Formula, Symmetry, Functional, Remark, Result, lab value
CuInTiZr, P4mm, r²SCAN, -, average partial charge on zirconium by Bader partitioning 1.01 e; average partial charge on titanium by Bader partitioning 1.08 e; average partial charge on copper by Bader partitioning -1.20 e; average partial charge on indium by Bader partitioning -0.89 e, -
C32H22CuF2N6S4, C2/m, r²SCAN+rVV10, -, Cu 3d orbital occupancy per atom 9.5; band center ε_3d − E_VBM of occupied Cu states -2.89 eV; C 2p orbital occupancy per atom 2.5; band center ε_2p − E_VBM of occupied C states -6.14 eV; N 2p orbital occupancy per atom 3.2; band center ε_2p − E_VBM of occupied N states -5.16 eV, -
NbNi6Zr, P-6m2, r²SCAN, "metallic, and in good metals electrons carry most of the heat", "Pugh's ratio B/G 2.44; v_l 6.02 km/s; shear-wave speed c_s 3.10 km/s; average elastic wave velocity v_m 3.47 km/s; θ_D 446 K; κ_ph,min 1.3 W/mK", -
LaScSi3, Cmcm, r²SCAN, -, smallest silicon–silicon separation d_min 2.34 angstrom; minimum Sc–Si interatomic distance 2.71 angstrom; minimum La–Si interatomic distance 3.12 angstrom, -
Ag4F2O, C2/m, r²SCAN, -, ρλ along the worst axis 589 ×10⁻¹⁶ Ω m², -
Ni5CuIn2, Pbam, r²SCAN, -, magnetic moment per atom 0.09 μB/atom, -
RbSrSbCl6, P312, r²SCAN shifted to the HSE06 gap + SOC, -, "E_onset (direct absorption, α = 1/μm) 4.09 eV; calculated blueshift of the absorption onset from the bandgap 0.02 eV; E_onset (direct absorption, α = 10/μm) 4.18 eV; direct contribution to the absorption coefficient at 589 nm 0.00 per μm; ideal solar conversion efficiency of a 0.5 micron thick PV cell without phonon-assisted absorption 0.0 %", -
Li2MnSiS4, I-4, r²SCAN shifted to the HSE06 gap, -, RI (long-wavelength limit) 2.07; electronic part of the relative permittivity (ε_el) 4.27; RI at 589 nm 2.13; double refraction at long wavelengths 0.027; birefringence Δn at 589 nm 0.035; Abbe's number 24, -
Mg2MoNbO6, R3, HSE, -, calculated direct band gap 2.56 eV, -
Au4MnPd, C2/m, r²SCAN, -, ρλ along the worst axis 19.0 ×10⁻¹⁶ Ω m², -
CsMo2O8Pr, Pccm, r²SCAN, 4f levels left out, linear pressure coefficient of E_g -29.1 meV/GPa; calculated slope of E_g versus the natural logarithm of volume 1.03 eV; calculated V(∂E_g^dir/∂V) 1.03 eV; inverse volume compressibility 35.6 GPa, -
SrLaAg3, Cmcm, r²SCAN, -, stiffness coefficient c11 48.6 GPa; stiffness coefficient c12 28.4 GPa; stiffness coefficient c13 35.7 GPa; stiffness coefficient c22 78.1 GPa; stiffness coefficient c23 49.9 GPa; stiffness coefficient c33 73.5 GPa, -
Cu2Ir2Zn3, P-1, r²SCAN, -, "free-carrier plasma energy without interband screening 4.53 eV; minimum principal-axis bare plasma energy ħω_p,min 3.84 eV; lowest plasmon frequency 16.31 eV; −Re(ε)/Im(ε) at a wavelength of 633 nm 0.18; opaque-surface solar absorptance α_sol 38 %; T_lum (film thickness 10 nm) 24 %", -
Ba2AuSn, P21/m, r²SCAN, -, reflectance trough wavelength 410 nm; dip reflectance 26 %, -
Ag2Se6TiV2, C2/m, r²SCAN, -, Se 4p orbital occupancy per atom 4.7; occupied Se 4p band center relative to the Fermi level -3.22 eV, -
MoO5U, Pcca, HSE, -, calculated direct band gap 2.15 eV, -
MgMn2Se4, Fd-3m, HSE, -, calculated band gap 0.00 eV, -
Al12LaMg16, I-43m, r²SCAN, -, plasma energy ħω_p 3.86 eV; √⟨v_F²⟩ 5.76 ×10⁵ m/s; resistivity–mean free path product (ρλ) 21.1 ×10⁻¹⁶ Ω m², -
Cl8CsGa2Na, R-3, r²SCAN+rVV10, -, E(VB) − E(VB−1) 0.00 eV, -
TiNb2P, Cmcm, r²SCAN, -, electric field gradient V_zz at Ti 2.22 ×10²¹ V/m²; (V_xx − V_yy)/V_zz at the Ti site 0.55; modulus of the titanium nuclear quadrupole coupling e²Qq/h 13.3 MHz; highest Ti NQR frequency 2.75 MHz; electric field gradient V_zz at Nb -3.82 ×10²¹ V/m²; (V_xx − V_yy)/V_zz at the Nb site 0.90, -
chromium trioxide, P2_1/c, r²SCAN+rVV10, -, cell volume per atom 14.3 Å³ per atom, CrO3 (Ama2): volume 14.71 Å³/atom (diffraction)
tantalum, P-42_1m, r²SCAN, "metallic, and in good metals electrons carry most of the heat", "electron thermal conductivity k_e at 300 K (WF law) 3.7 W/mK; Pugh's ratio B/G 3.12; v_l 4.23 km/s; shear-wave speed c_s 2.00 km/s; average elastic wave velocity v_m 2.26 km/s; θ_D 254 K; κ_ph,min 0.66 W/mK", "Ta (Im-3m): longitudinal speed of sound 4.16 km/s (300 K, Hill average of single-crystal elastic constants), transverse speed of sound 2.03 km/s, Debye temperature 230 K (calorimetric, low temperature)"
Tl4H4Te2O10·10H2O, P-1, r²SCAN+rVV10, -, cell volume per atom 10.2 Å³ per atom, -
C14H16O2Pd, C222_1, HSE, -, calculated band gap 2.99 eV, -
InLiMgO3, Imm2, r²SCAN, -, average partial charge on lithium by Bader partitioning 0.90 e; average partial charge on magnesium by Bader partitioning 1.75 e; average partial charge on indium by Bader partitioning 1.90 e; average partial charge on oxygen by Bader partitioning -1.52 e, -
Ni-diopside (CaNiO6Si2), -, r²SCAN+U, -, hole mass 4° off the c-axis 4.6 m_0; hole effective mass along b 5.3 m_0; valence-band hole effective mass at an angle of 4° to the reciprocal axis a* 12 m_0, -
Hf3PtRu2, P4/mmm, r²SCAN, -, shear modulus of elasticity 67.5 GPa; Young modulus 182 GPa; Poisson's ratio 0.35; crystallographic density D_x 14.9 g/cc; inverse volume compressibility 201 GPa; universal anisotropy 0.37, -
In5Sc4Sr, P4/mmm, r²SCAN, -, E_f -0.50 eV atom⁻¹, -
CdO6Se2Sr, P2_1/c, r²SCAN, -, cell volume per atom 16.4 Å³ per atom, "volume 16.25 Å³/atom (273 K, diffraction)"
BaO7Rb2Ta2, I4/mmm, r²SCAN shifted to the HSE06 gap, -, "E_onset (direct absorption, α = 1/μm) 4.70 eV; calculated blueshift of the absorption onset from the bandgap 1.11 eV; E_onset (direct absorption, α = 10/μm) 4.87 eV; direct contribution to the absorption coefficient at 589 nm 0.00 per μm; ideal solar conversion efficiency of a 0.5 micron thick PV cell without phonon-assisted absorption 0.0 %", -
F2IRbTl2, P2_1/m, r²SCAN+rVV10, -, hole effective mass perpendicular to the ab plane 0.54 m_0; hole eff. mass (a direction) 1.1 m_0; hole effective mass along b 2.9 m_0, -
beryllium telluride, R-3m, r²SCAN shifted to the HSE06 gap + SOC, -, refractive index perpendicular to the c axis at 589 nm 2.75; refractive index along the c axis at 589 nm 2.68, BeTe (F-43m): refractive index 2.65 (at 589 nm)